DFT results

Ti4Zn2O in C2/m by r2SCAN meta-GGA -> formation energy from the elements -0.96 eV/atom
IrMg₂O₄ in No. 20 by r2SCAN meta-GGA -> weight fraction released as O₂ in the first step 10.5 %
Na3MnO4 in Pmn21 by r²SCAN+U -> calculated E_g 2.10 eV
InNi₂SbO₆ in No. 146 by r²SCAN+U -> highest magnetic moment on any atom 1.69 Bohr magnetons, μ_0M 0.00 T, energy of the lowest non-ferromagnetic order relative to the ferromagnetic state -21 meV per magnetic atom [lab value: ordered moment 1.89 μB (trigonal corundum-related Ni3TeO6 type, for Ni, 1.7 K, neutron powder diffraction)]
Al₂InP₃ in No. 9 by r²SCAN+rVV10 -> Wulff area ratio A_{hkl}/A_total for the dominant form 32 %
YGe₃ in No. 63 by RPBE -> RPBE adsorption energy of H -0.08 eV
InZn₃CuS₅ (012̄) surface in No. 1 by r²SCAN+rVV10 -> specific surface energy 0.63 J/m^2
Fe31Pd32Si in I4/mmm by r2SCAN meta-GGA -> K_0 178 GPa
AgIn3Sb2Te2 in Fmm2, (010) surface, against: water by band alignment (HSE06, as a correction to r²SCAN+rVV10) -> HSE06 driving force for photocatalytic H₂ evolution at pH 7 -0.29 eV, VBM offset below the O₂/H₂O redox level at pH 7 (HSE06) -0.32 eV, limiting overpotential available for splitting neutral water on the most stable crystal face at the HSE06 level -0.32 eV
K3NaW2O8 in C2/c by r²SCAN+rVV10 -> G-modulus 19 GPa, Young's modulus 49 GPa
double perovskite strontium copper tellurate by r²SCAN+rVV10 -> electron DOS mass 2.23 m0, density of states effective mass of holes m_dh 1.27 m0, minimum interband spacing to the next-higher band over near-edge electron states 3.71 eV, minimum directional electron effective mass 1.24 m0, heaviest principal electron mass 2.98 m0, energy separation between the CBM and the opposite-spin conduction band edge 1.42 eV
NbTi₅C₆ in No. 12 by r2SCAN meta-GGA -> K_0 272 GPa
YGa7Se20 in Cm, (10-1) surface by r²SCAN+rVV10 -> specific surface energy 0.14 J/m^2
GaRh₂Y₂ (001) surface in No. 71 by RPBE -> RPBE adsorption energy of C 2.47 eV
Zr₅LaN₄ in No. 12 by r2SCAN meta-GGA -> density 6.78 g/cc, signed distance to the hull of all other phases (positive above) 186 meV per atom, E_coh 6.55 eV/atom, density of states at the Fermi level 0.36 per eV per atom
Sc₂GeN (101̄0) surface in No. 194 by r²SCAN+rVV10 -> work function Φ 3.29 eV
La4Co3O9 in Pnma by r²SCAN+U -> G-modulus 48 GPa, Young's modulus 127 GPa
Al₂GeS (110) surface in No. 122 by r²SCAN+rVV10 -> ionisation energy 5.23 eV
RuTe₇Se₃₂ in No. 1 by r²SCAN+rVV10 -> magnetization M 0.00 μB per atom
Zn2AlO2N in Imm2 by HSE06 hybrid DFT -> formation energy from the elements -1.50 eV/atom
IrAl₃₅N₃₆ in No. 156 by r2SCAN meta-GGA -> density 3.61 g/cc, signed distance to the hull of all other phases (positive above) 64 meV per atom, E_coh 5.76 eV/atom
zircon-type ScAsO4 in I41/amd by r2SCAN meta-GGA -> wavenumber of the strongest IR band 787 cm^-1, band strength A of the most intense infrared absorption 1844 km/mol per formula unit, summed intensity of all IR-active modes per unit volume 72.75 km/mol per Å³, relative contribution of the strongest band to the total infrared intensity 37 %, maximum phonon frequency ω_max at the Gamma point (no NAC) 912 cm^-1
AuLa in No. 62 by r2SCAN meta-GGA -> average volume per atom 27.6 Å^3/atom
BeMgO₂ (110) surface in No. 122 by r2SCAN meta-GGA -> specific surface energy 1.37 J/m^2
Ba₃Ge₂S₇ in No. 14 by r²SCAN+rVV10 -> average volume per atom 27.0 Å^3/atom
Ni₄Nb (105) surface in No. 74, nonmagnetic calculation by r2SCAN meta-GGA -> work function Φ 4.94 eV
Ba3V4O13 in C2/c by r2SCAN meta-GGA -> K_0 45 GPa
HfCaAs₂ (101̄4) surface in No. 166 by the study of adsorption in HSE06+D4 (starting from r²SCAN's structures) -> hydrogen adsorption energy E_ads at the HSE06-D4 level 0.58 eV, sulfur adsorption energy E_ads at the HSE06-D4 level -0.63 eV, HSE06+D4 adsorption energy difference (H minus S) 1.20 eV
TlYTe2 in R-3m by the study of doping limits (r²SCAN+rVV10, against HSE06's band edges) -> p-type doping limit above the VBM -1.05 eV, n-type doping limit below the conduction band minimum 0.36 eV, higher of the two doping limits, each measured into the gap from its band edge 0.36 eV
B19 IrMo (100) surface in No. 51 by RPA, on RPBE's structures -> adsorption energy of CO in the random phase approximation -1.63 eV
Fe₂Mn₁₃ in No. 113 by r2SCAN meta-GGA -> formation energy from the elements 0.07 eV/atom
Al₂TeSe₄ (100) surface in No. 87 by r²SCAN+rVV10 -> specific surface energy 0.35 J/m^2